(1 1 0)-oriented MoCrB2 surface (No. 109), thickness t = 6.4 Å by DFT (PBE) (remark: doubtful) -> electron work function 4.78 eV
ScHO2 (No. 36) by rev-vdW-DF2 -> volume 10.6 Å^3/atom
MgZn5O6 (No. 157) by rigid-ion Morse (force field) -> volume 11.7 Å^3/atom
ordered Mg0.25Zn0.75O (No. 156), Ag_Mg center, 1 out of 4 by PW91 -> calculated widest band gap in the vicinity of the Fermi level 0.861 eV, calculated occupied-unoccupied gap 0.000 eV; vs observed: Mg0.25Zn0.75O (alloy, wurtzite, P63mc): band gap 3.8 eV (film, 300 K, optical absorption)
Pt2Al3 (P-3m1), Ge substituting for Al (11-fold site), 1 in 18 by r2SCAN meta-GGA -> substitution energy E_sub 1.46 eV
CaMgMn3O8 (Cm) by r2SCAN meta-GGA -> volume 10.8 Å^3/atom
PtPd3Ge2Si2 (Pm), Sn substituting for Ge (site 1 of 2), 25% Sn by DFT (PBEsol) -> density of states within about 0.4 eV of the Fermi energy 0.269 states/eV per atom
(0 0 1)-oriented rock-salt NaF surface (No. 225), thickness t = 11.3 Å by DFT-LDA -> E_vac − E_CBM 1.18 eV
HfNbO4 (No. 115), Si_Hf center, 1 out of 4 by DFT (PBE) -> density of states within about 0.4 eV of the Fermi energy 0.412 states/eV per atom
(11-20)-oriented ordered Mg0.5Zn0.5Te surface (No. 156), thickness t = 11.2 Å by DFT (PBE) -> E_vac − E_CBM 3.46 eV
ordered GeS0.5Se0.5 (No. 11) by GLLB-SC -> calculated minimum direct energy gap 1.791 eV; vs observed: GeS0.5Se0.5 (alloy, Pnma): smallest direct gap 1.38 eV (polarised absorption and photoreflectance)
GaAl4As5 (R3m) by DFT (PBE) -> bulk elastic modulus 66 GPa
TiNbN2 (No. 187) by DFT (PBE) -> unit-cell edge length a 2.964 Å, lattice parameter c 5.353 Å, crystal density 6.884 g cm⁻³, avg. NN distance r_NN 2.165 Å, min. internuclear distance 2.158 Å
CdZnS2 (R3m), (11-20) surface, 6.0 Å film by WC -> surface energy 0.54 J m⁻²
zinc-blende GaN (No. 216), neutral N_i center, 32-atom supercell by AM05 -> M_tot per cell 1 μ_B, largest atomic spin magnetic moment 0.345 μ_B
(1 1 0)-oriented NaAlAsI surface (No. 69), thickness t = 11.7 Å by DFT (PBE) -> E_vac − E_CBM 3.65 eV